Simulation summary

Within DFT (PBEsol), Nb4Ta5 [I4/mmm] (-1.5% uniaxial strain along [001]) is found to have a calculated bandgap energy of 0.00 eV. cubic Mn3B7O13Br boracite (spins parallel) was studied in PBEsol0, where its calculated bandgap energy equals 5.35 eV. VZrTiTe6 [Cm] (on the lattice of HfZrVTe6) was studied in rVV10, where its calculated bandgap energy equals 0.00 eV. ZrHf2N2 [R3m] (at 10 GPa) was studied in r2SCAN meta-GGA, where its calculated bandgap energy equals 0.00 eV. Co3Fe [Pm-3m] was studied in DFT (PBEsol), where its calculated bandgap energy equals 0.00 eV. Within DFT (PBEsol), InAlPAs [Pmm2] is found to have a calculated bandgap energy of 1.03 eV. Ca2Ir2Al [Immm] (+0.75% uniaxial strain along [001]) was studied in DFT (PBEsol), where its calculated bandgap energy equals 0.00 eV. HI3 [P21/m] was studied in HSE06+D3(BJ), where its calculated bandgap energy equals 1.27 eV. PtSi2O4 [P21/c] (-1% uniaxial strain along [100]) was studied in HSE06 hybrid DFT, where its calculated bandgap energy equals 2.03 eV. Within r2SCAN meta-GGA, Al5Ag3 [Cm] (-2% biaxial strain in the (001) plane) is found to have a calculated bandgap energy of 0.00 eV. IrBaK2O4 [I-4m2] (+2% biaxial strain in the (001) plane) was studied in HSE06 hybrid DFT, where its calculated bandgap energy equals 2.41 eV. Measurements on unstrained BeS (F-43m) find a band gap of 5.5 eV. zinc-blende BeS [F-43m] (+0.75% biaxial strain in the (111) plane) was studied in HSE06 hybrid DFT, where its calculated bandgap energy equals 4.05 eV. ordered BaI1.5Br0.5 [P-3m1] was studied in DFT-LDA, where its calculated bandgap energy equals 2.00 eV. SnCs2ClBr5 [I4mm] was studied in DFT (PBEsol), where its calculated bandgap energy equals 1.36 eV. Within r2SCAN meta-GGA, CuMgBa6 [I4/mmm] is found to have a calculated bandgap energy of 0.00 eV. As measured, WO3 (P21/c) has a band gap of 2.8 eV (n-type). Within B3LYP, α-WO3 [P4/ncc] (+3.6% uniaxial strain along [100], other dimensions held) is found to have a calculated bandgap energy of 1.96 eV. Within DFT-LDA, C6Al2Cl10N2S4 [P-1] (at 3 GPa) is found to have a calculated bandgap energy of 0.89 eV. AgCo4 [R-3m] was studied in DFT (PBEsol), where its calculated bandgap energy equals 0.00 eV. Experiment gives unstrained PbHfO3 (perovskite, Pbam) a band gap of 3.4 eV (optical measurement). PbHfO3 [Amm2] (on the lattice of PbTiO3) was studied in WC, where its calculated bandgap energy equals 2.49 eV. NiNaBaF6 [C2] (on the lattice of BaCuNiF6) was studied in DFT (PBEsol), where its calculated bandgap energy equals 0.36 eV. Within r2SCAN+rVV10, CaPbTl2Se2Br2 [R3m] is found to have a calculated bandgap energy of 1.37 eV. Within r2SCAN meta-GGA, CrHf2Si2 [C2/m] (spins alternating (010) planes) is found to have a calculated bandgap energy of 0.00 eV. In the lab, N2 (Pa-3) shows an optical gap of 8.5 eV (film, 6 K, VUV absorption). Within r2SCAN+D3(BJ), N [P-1] is found to have a calculated bandgap energy of 7.43 eV. PtSn2Se5S [Cm] was studied in MS-PBEl, where its calculated bandgap energy equals 0.85 eV. Within DFT (PBEsol), HfLaSbO6 [P312] is found to have a calculated bandgap energy of 3.35 eV. Within DFT (PBEsol), Cs4CrGeBr12 [R-3m] (+3% uniaxial strain along [0001], other dimensions held) is found to have a calculated bandgap energy of 0.00 eV. Measurements on unstrained CdO (Fm-3m) find an optical gap of 2.2 eV. monteponite (CdO) (+1.5% uniaxial strain along [001]) was studied in HSE03, where its calculated bandgap energy equals 0.58 eV. Experimentally, Eu (phase not stated) has a band gap of 0 eV (metallic, no gap). Within HSE12s, Eu [P6_3/mmc] is found to have a calculated bandgap energy of 0.00 eV. Measurements on BN (P63/mmc) find a band gap of 6.0 eV (hexagonal (α-BN), approximate). h-BN [P63/mmc] was studied in HSE06@PBE, where its calculated bandgap energy equals 4.82 eV. When unstrained Ni2Si (Pnma) is measured, the band gap is 0 eV (metallic, no gap). Ni2Si [Pnma] (+2% uniaxial strain along [010]) was studied in HSE06 hybrid DFT, where its calculated bandgap energy equals 0.00 eV. NbW2Se4Te2 [P3m1] was studied in mBEEF, where its calculated bandgap energy equals 0.00 eV. Within HSE06 hybrid DFT, InGa3P4 [P-4m2] is found to have a calculated bandgap energy of 2.22 eV.